Calculated properties

## ordered In0.5Sc0.5N [P-4m2], on the lattice of InGaN2
MS2 results
hole mass (harmonic mean over directions): 0.971 m_e

## alpha-tin [Fd-3m], +4.5% biaxial strain in the (001) plane
GFN1-xTB (tight binding) results
volume: 35.3 Å³ per atom
observed: unstrained Sn (Fd-3m): volume 34.19 Å³/atom (diffraction)

## InCu2Ag [P-6m2]
r2SCAN results
remark: doubtful
mean Fermi velocity: 10.16 10⁵ m/s

## ZrVN [P4/nmm], on the lattice of TaVN
PBEsol results
density of states within about 0.2 eV of the Fermi level: 0.434 states/eV per atom
Drude plasma energy (mean over directions): 5.274 eV
Drude plasma energy (in the basal plane): 5.454 eV
Drude plasma energy (along c): 4.893 eV
resistivity times mean free path, ρλ (mean over directions): 10.54 10⁻¹⁶ Ω m²
resistivity times mean free path, ρλ (in the basal plane): 10.32 10⁻¹⁶ Ω m²

## antifluorite Na2S [Fm-3m], -2% biaxial strain in the (001) plane
HSE06@PBE results
calculated smallest direct gap: 3.577 eV

## HfZrMo2N4 [P4/mmm]
PBEsol results
lowest optical phonon at the zone centre (negative if imaginary): -111.6 cm⁻¹

## Al2RhTa [P4/mmm]
r2SCAN results
volume: 15.1 Å³ per atom

## ordered BeSe0.625S0.375 [I-4m2]
PBEsol results
volume: 15.9 Å³ per atom

## w-aluminum nitride, +1% uniaxial strain along [11-20]
PET-OMAD-S (machine-learned potential) results
mean lattice thermal conductivity at 300 K: 294.7 W/(m K)
lattice thermal conductivity across the c axis at 300 K: 304.0 W/(m K)
lattice thermal conductivity along the c axis at 300 K: 276.2 W/(m K)
mean lattice thermal conductivity at 300 K with a single isotope of each element: 295.1 W/(m K)
observed: AlN (P63mc): thermal conductivity 2.5 W/(cm K) (single crystal, 300 K, grown by sublimation); unstrained AlN (P63mc): thermal conductivity 260 W/(m K) (ceramic, >99.8% purity), thermal conductivity 285 W/(m K) (300 K)

## ordered K0.75Li1.25S [P-43m]
PBEsol results
volume: 22.6 Å³ per atom

## antifluorite lithium telluride, +2.4% uniaxial strain along [111], other dimensions held
LDA results
calculated band gap: 2.33 eV

## potassium lanthanum sulfide [R-3m], +1.5% biaxial strain in the (0001) plane
PBEsol results
energy relative to the unstrained cell: 3.432 meV/atom
mean in-plane stress, positive in tension: 1.326 GPa

## ZnBeS2 [P-4m2]
PBE results
remark: without LO-TO splitting
highest zone-center phonon frequency: 551 cm⁻¹

## rock-salt zinc selenide
PW91 results
formation energy: -0.42 eV per atom
observed: ZnSe (α, F-43m): formation enthalpy -170.5 kJ/mol (298.15 K, third-law evaluation, transpiration vapour pressure)

## PbAl3 [Pm-3m]
PET-OMAD-S (machine-learned potential) results
volume: 20.4 Å³ per atom

## AlB2N3 [I-4m2]
PBEsol results
shear modulus (Hill average): 221.8 GPa
Young's modulus (Hill average): 534.5 GPa
elastic constant C11: 670.9 GPa
elastic constant C12: 40.30 GPa
elastic constant C13: 173.2 GPa

## Pb3SrTe4 [Pm-3m]
SCAN results
remark: doubtful: it includes the strain energy of another functional's geometry
energy of mixing from SrTe and PbTe in the Fm-3m structure: 11.42 meV/atom

## zinc-blende gallium arsenide [F-43m], +1.5% uniaxial strain along [001]
GLLB-SC results
hole mass (harmonic mean over directions): 0.088 m_e
observed: unstrained GaAs (F-43m): hole mass 0.5 m_e (298 K)

## ZnPb2STe2 [P-3m1]
PBEsol results
elastic constant C33: 79.87 GPa
elastic constant C44: 21.49 GPa
Poisson's ratio (Hill average): 0.354
longitudinal speed of sound in a polycrystal: 3.173 km/s
transverse speed of sound in a polycrystal: 1.508 km/s
elastic Debye temperature: 168.4 K

## AlYN2 [P3m1]
HSE06@PBE results
calculated smallest direct gap: 3.581 eV

## CuIr2W [P4/mmm], on the lattice of WIr2Al
PBEsol results
calculated band gap: 0.00 eV

## hexagonal close-packed titanium, -2.4% biaxial strain in the (0001) plane
r2SCAN results
volume: 16.8 Å³ per atom
observed: unstrained Ti (P63/mmc): volume 17.64 Å³/atom (diffraction)

## PtMo2Nb [P42/mmc]
r2SCAN+SOC results
remark: doubtful: it includes the strain energy of another functional's geometry
formation energy: -0.22 eV per atom

## Hf2NbCN2 [P3m1]
vdW-DF-cx results
remark: doubtful: it includes the strain energy of another functional's geometry
formation energy: -1.65 eV per atom

## TaMo3 [Cmmm]
PET-OMAD-S (machine-learned potential) results
volume: 15.8 Å³ per atom

## cubic boron phosphide, +2.4% uniaxial strain along [001]
r2SCAN results
hole mass (harmonic mean over directions): 0.261 m_e
energy relative to the unstrained cell: 6.968 meV/atom
uniaxial stress, positive in tension: 8.116 GPa

## Sc3AlN4 [P3m1], on the lattice of Ga3AlN4
r2SCANh results
calculated smallest direct gap: 4.057 eV

## Sn4Ni4Ti3Zr [P-43m]
PBE results
volume: 18.0 Å³ per atom

## SnGeSi4 [I-4m2]
GW (G0W0@PBE) results
calculated band gap: 0.76 eV

## thallium antimony telluride [R-3m]
PET-OMAD-S (machine-learned potential) results
shear modulus (Hill average): 17.70 GPa
Young's modulus (Hill average): 45.16 GPa
elastic constant C11: 62.65 GPa
elastic constant C12: 19.45 GPa
elastic constant C13: 26.01 GPa
elastic constant C33: 38.82 GPa

## rutile osmium dioxide
PBEsol results
density of states within about 0.2 eV of the Fermi level: 0.473 states/eV per atom
Drude plasma energy (mean over directions): 3.432 eV
Drude plasma energy (in the basal plane): 3.467 eV
Drude plasma energy (along c): 3.361 eV
resistivity times mean free path, ρλ (mean over directions): 15.46 10⁻¹⁶ Ω m²
resistivity times mean free path, ρλ (in the basal plane): 15.20 10⁻¹⁶ Ω m²

## ordered Mg0.5Zn0.5O [R-3m]
LDA+U results
lowest optical phonon at the zone centre (negative if imaginary): 184.7 cm⁻¹